NbWMo2S8 (No. 25) by rev-vdW-DF2 → lattice parameter along the a axis 3.211 Å, lattice parameter b 12.17 Å, c lattice constant 5.566 Å
cubic strontium zirconium oxide (No. 221), tantalum incorporated on the zirconium sublattice, 1 in every 8 substituted by DFT-PBE → lattice parameter along the a axis 4.158 Å, average distance from the impurity site to the 6 nearest atoms 2.018 Å, volumetric strain based on volume per atom -0.953 %
zinc-blende Si0.5Ge0.5, tin incorporated on the silicon sublattice, 1 in every 16 substituted by DFT-PBEsol → lattice parameter along the a axis 5.589 Å, average distance from the impurity site to the 4 nearest atoms 2.584 Å, volumetric strain based on volume per atom 1.744 %
GeSiO4 (C2221) by DFT (r2SCAN) → lattice parameter along the a axis 7.035 Å, lattice parameter b 7.043 Å, c lattice constant 6.942 Å, mass density 3.181 g/cc, average distance from each atom to its closest neighbor 1.640 Å, closest atom–atom distance 1.621 Å
ordered Al0.75In0.25N (No. 221), lead incorporated on the indium sublattice, 1 in every 4 substituted by DFT-PBE → lattice parameter along the a axis 4.327 Å, average distance from the impurity site to the 6 nearest atoms 2.216 Å, volumetric strain based on volume per atom 2.968 %
diplatinum silicide (No. 139), aluminum incorporated on the silicon sublattice, 1 in every 8 substituted by DFT-PBEsol → lattice parameter along the a axis 3.957 Å, c lattice constant 5.881 Å, average distance from the impurity site to the 8 nearest atoms 2.501 Å, volumetric strain based on volume per atom 0.267 %
tr3-calcium disilicide, gallium incorporated on the silicon sublattice, 1 in every 32 substituted by DFT (r2SCAN) → lattice parameter along the a axis 3.849 Å, c lattice constant 15.82 Å, average distance from the impurity site to the 3 nearest atoms 2.483 Å, volumetric strain based on volume per atom 0.564 %
ZnFe15 (No. 221) by DFT (r2SCAN) → lattice parameter along the a axis 5.736 Å
PdNi3Ge2Si2 (No. 6) by DFT-PBE → lattice parameter along the a axis 5.435 Å, lattice parameter b 3.429 Å, c lattice constant 5.889 Å, mass density 7.323 g/cc, average distance from each atom to its closest neighbor 2.355 Å, mean nearest-neighbour (NN) distance of palladium for a coordination number of 10 2.643 Å
dinickel germanide (No. 194) by DFT-PBE → lattice parameter along the a axis 4.028 Å, c lattice constant 5.092 Å; vs lab value: a = 3.95, c = 5.04 Å (NiAs type, composition may deviate from nominal)
ordered InP0.25As0.25Sb0.5 (No. 160) by DFT (r2SCAN) → lattice parameter along the a axis 4.442 Å, c lattice constant 43.66 Å
ordered Ta0.5Nb0.5C (No. 25), phosphorus incorporated on the carbon sublattice (next to 2 Nb and 4 Ta), 1 in every 16 substituted by DFT-PBEsol → lattice parameter along the a axis 2.888 Å, lattice parameter b 3.049 Å, c lattice constant 5.284 Å, average distance from the impurity site to the 6 nearest atoms 2.420 Å, volumetric strain based on volume per atom 2.596 %
Co2NiSi6 (No. 164) by DFT (r2SCAN) → lattice parameter along the a axis 3.760 Å, c lattice constant 9.264 Å
SnSi2Ge3 (No. 3), bismuth incorporated on the silicon sublattice (site 1 of 3), 1 in every 8 substituted by DFT-PBEsol → lattice parameter along the a axis 5.835 Å, lattice parameter b 5.829 Å, c lattice constant 9.127 Å, average distance from the impurity site to the 4 nearest atoms 2.731 Å, volumetric strain based on volume per atom 4.230 %
GeSi3 (P-4m2) by DFT-PBEsol → lattice parameter along the a axis 3.879 Å, c lattice constant 5.484 Å
CrB-type calcium monosilicide (No. 63) by DFT-PBEsol → lattice parameter along the a axis 4.474 Å, lattice parameter b 10.67 Å, c lattice constant 3.867 Å; vs lab value: a = 4.59, b = 10.795, c = 3.91 Å (diffraction, on the paper's own axes)
ordered Nb0.25Ta0.75Si (No. 25) by DFT-PBE → lattice parameter along the a axis 3.247 Å, lattice parameter b 7.992 Å, c lattice constant 4.963 Å, mass density 9.644 g/cc, average distance from each atom to its closest neighbor 2.666 Å, mean nearest-neighbour (NN) distance of niobium for a coordination number of 12 2.863 Å
Ge2Si3C3Sn2 (No. 156) by DFT (r2SCAN) → lattice parameter along the a axis 3.601 Å, c lattice constant 14.94 Å
CoNiAl2 (No. 10) by DFT-PBE → lattice parameter along the a axis 4.211 Å, lattice parameter b 2.715 Å, c lattice constant 4.721 Å, angle β between the conventional lattice vectors a and c 112.2 degrees
silicon dioxide (No. 33) by DFT-PBE → lattice parameter along the a axis 5.137 Å, lattice parameter b 7.129 Å, c lattice constant 5.097 Å
ordered In0.25Ga0.75Se (No. 156), silicon incorporated on the gallium sublattice (site 2 of 3), 1 in every 12 substituted by PBE+D3(BJ) → lattice parameter along the a axis 3.841 Å, c lattice constant 16.10 Å, average distance from the impurity site to the 4 nearest atoms 2.405 Å, volumetric strain based on volume per atom -0.689 %
cadmium ferrite (No. 141) by DFT-PBEsol → lattice parameter along the a axis 6.024 Å, c lattice constant 8.932 Å
YCu2Er (Fm-3m) by DFT-PBEsol → lattice parameter along the a axis 6.824 Å, mass density 8.011 g/cc, average distance from each atom to its closest neighbor 2.955 Å, closest atom–atom distance 2.955 Å
Si2N2O (Cmc21), B substituting for Si, 1 in 12 by DFT-PBE → lattice parameter along the a axis 8.894 Å, lattice parameter b 5.491 Å, c lattice constant 4.861 Å, average distance from the impurity site to the 4 nearest atoms 1.563 Å, volumetric strain based on volume per atom -2.520 %
RuNiAl2 (No. 123) by DFT-PBEsol → lattice parameter along the a axis 2.971 Å, c lattice constant 5.676 Å, mass density 7.083 g/cc, average distance from each atom to its closest neighbor 2.534 Å, closest atom–atom distance 2.532 Å
V3CN2 (No. 164), oxygen incorporated on the carbon sublattice, 1 in every 4 substituted by DFT-PBE → lattice parameter along the a axis 2.923 Å, c lattice constant 7.208 Å, average distance from the impurity site to the 6 nearest atoms 2.205 Å, volumetric strain based on volume per atom 0.529 %
Mg3NiO4 (No. 221) by DFT-PBE (remark: not the ground state) → lattice parameter along the a axis 4.227 Å, mass density 4.301 g/cc, average distance from each atom to its closest neighbor 2.113 Å, mean nearest-neighbour (NN) distance of nickel for a coordination number of 6 2.113 Å
WMoCuAl5 (No. 123), titanium incorporated on the molybdenum sublattice, 1 in every 4 substituted by DFT-PBE → lattice parameter along the a axis 3.784 Å, c lattice constant 8.323 Å, average distance from the impurity site to the 12 nearest atoms 2.814 Å, volumetric strain based on volume per atom 0.729 %
FeAsS (P21/c) by DFT-PBEsol → lattice parameter along the a axis 5.661 Å, lattice parameter b 5.593 Å, c lattice constant 5.684 Å, mass density 6.492 g/cc, average distance from each atom to its closest neighbor 2.224 Å, angle β between the conventional lattice vectors a and c 112.2 degrees; vs lab value: a = 5.761, b = 5.684, c = 5.767 Å (single crystal, 298 K, single-crystal X-ray diffraction, on the paper's own axes), density = 6.18 g/cm³ (arsenopyrite, X-ray density)
ordered Mg0.25Zn0.75O (No. 38), aluminum incorporated on the zinc sublattice (site 2 of 2), 1 in every 12 substituted by DFT-PBE → lattice parameter along the a axis 3.289 Å, lattice parameter b 7.959 Å, c lattice constant 7.867 Å, average distance from the impurity site to the 4 nearest atoms 1.813 Å, volumetric strain based on volume per atom -0.210 %
B1 magnesium selenide, iodine incorporated on the selenium sublattice, 1 in every 27 substituted by DFT-PBE → lattice parameter along the a axis 5.544 Å, average distance from the impurity site to the 6 nearest atoms 2.996 Å, volumetric strain based on volume per atom 1.931 %
BaGe (Cmcm), Cs substituting for Ba, 1 in 16 by DFT (LDA) → lattice parameter along the a axis 4.957 Å, lattice parameter b 11.87 Å, c lattice constant 4.165 Å, average distance from the impurity site to the 15 nearest atoms 3.809 Å, volumetric strain based on volume per atom 0.780 %